At the DFT-r2SCAN level, rhombohedral Cd3MgSeTe3 (R3m, No. 160) (remark: doubtful) shows a directionally averaged lattice thermal conductivity κL at 300 K of 3.963 W m⁻¹ K⁻¹, a phonon thermal conductivity perpendicular to the c-axis at 300 K of 4.351 W m⁻¹ K⁻¹, a phonon thermal conductivity along the c-axis at 300 K of 3.187 W m⁻¹ K⁻¹ and an average κL at 300 K (isotopically pure) of 4.026 W m⁻¹ K⁻¹. According to mBJ, orthorhombic MgCdZn4Se2Te4 (C222, No. 21) (strained +3.6% in shear between [100] and [010]) has a computed Eg^dir of 2.218 eV. According to DFT-PBEsol, hexagonal VTiGe (P-62m, No. 189) has a minimum optical phonon frequency ω_min at the Γ point (imaginary modes negative) of -93.34 cm-1. At the SCAN level, cubic HfMnAuRh (F-43m, No. 216) (at the lattice parameters of HfMnRuRh) shows a N(E) within ~0.2 eV of EF of 0.545 states/eV per atom, a Fermi-surface average of vF of 6.264 10⁵ m/s, a spin polarisation near the Fermi level of -17.01 % and a maximum local spin moment of 4.074 μ_B. At the DFT-PBEsol level, monoclinic MgPb2SnSe4 (C2/m, No. 12) (at 2 GPa) shows a volume of 25 Å^3/atom. Experimentally, AlAsO4 (trigonal, P3121) has a bulk modulus of 36 GPa. At the DFT-PBEsol level, monoclinic aluminum orthoarsenate (P2/c, No. 13) shows a bulk modulus K of 230 GPa. Experimentally, TaPt2 (Cmcm) has a volume of 15.90 Å³/atom (diffraction). According to PET-MAD-S 1.6 (machine-learned potential), orthorhombic TaPt2 (Immm, No. 71) has a volume of 16 Å^3/atom. At the SevenNet-l3i5 (machine-learned potential) level, hexagonal La2Ni2GeAs (P-6m2, No. 187) shows a c44 of 34.55 GPa, a Poisson's ratio (Voigt–Reuss–Hill average) of 0.366, a speed of sound (longitudinal, polycrystalline) of 4.278 km/s, a shear sound speed (polycrystalline) of 1.968 km/s and a Debye temperature from elastic wave velocities of 239.5 K. According to DFT-r2SCAN, orthorhombic B4P3Sb (Amm2, No. 38) (remark: without LO-TO splitting) has a highest optical phonon frequency at Γ of 789 cm-1. At the vdW-DF2 level, monoclinic GaAl3As2BiSb (Cm, No. 8) shows a formation energy from the elements of -0.3 eV/atom. At the MACE-MPA-0 (machine-learned potential) level, monoclinic MgCdZn2Se2S2 (C2, No. 5) shows a minimum optical phonon frequency ω_min at the Γ point (imaginary modes negative) of 62.64 cm-1. At the DFT-PBEsol level, orthorhombic B4PAs2Sb (Pmm2, No. 25) shows a bulk modulus K of 136 GPa. According to DFT-PBEsol, hexagonal CoSi2Al6 (P-62m, No. 189) has a formation energy from the elements of -0.2 eV/atom. At the DFT-HSE06 level, K2YO6I (Fm-3m) (+3% biaxial strain in the (001) plane) shows a minimum optical phonon frequency ω_min at the Γ point (imaginary modes negative) of 109.6 cm-1. At the DFT-r2SCAN level, tetragonal Hf2SiP3 (P-4m2, No. 115) shows a volume of 16 Å^3/atom. According to EAM (force field), tetragonal Pt3Ni2Au (P4/mmm, No. 123) has a shear modulus (VRH average) of 43.36 GPa, a VRH-averaged elastic modulus E of 121.4 GPa, a c11 of 300.5 GPa, a c12 of 168.8 GPa, a c13 of 189.9 GPa and a c33 of 195.9 GPa. At the MS2 level, cubic Mg3HgSe4 (Pm-3m, No. 221) (remark: doubtful: it includes the strain energy of another functional's geometry) shows a formation energy from the elements of -1.0 eV/atom. According to PET-MAD-S 1.6 (machine-learned potential), Sc8Se7S5 (C2) has a bulk modulus K of 52 GPa. According to DFT-PBEsol, trigonal Cs2CaMnBr6 (P-3m1, No. 164) has an effective mass of electrons of 1.79 m0. According to vdW-DF-cx, orthorhombic Ca2Pd2Sn (Immm, No. 71) has a computed VBM–CBM gap of 0.0 eV. According to SevenNet-0 (machine-learned potential), monoclinic CuAg2C3N3SeS2 (Cm, No. 8) has a formation energy from the elements of 0.2 eV/atom. At the PBEsol+SOC level, tetragonal Ti2Rh4Ni2B (I4/mmm, No. 139) shows a N(E) within ~0.2 eV of EF of 0.656 states/eV per atom. At the SevenNet-0 (machine-learned potential) level, tetragonal NaCuHgSnSe4 (I-4, No. 82) ((110) biaxial strain, ε = +2.4%) shows a minimum optical phonon frequency ω_min at the Γ point (imaginary modes negative) of 30.54 cm-1. According to DFT-HSE06, tetragonal AlPt5P (P4/mmm, No. 123) has a N(E) within ~0.2 eV of EF of 0.096 states/eV per atom.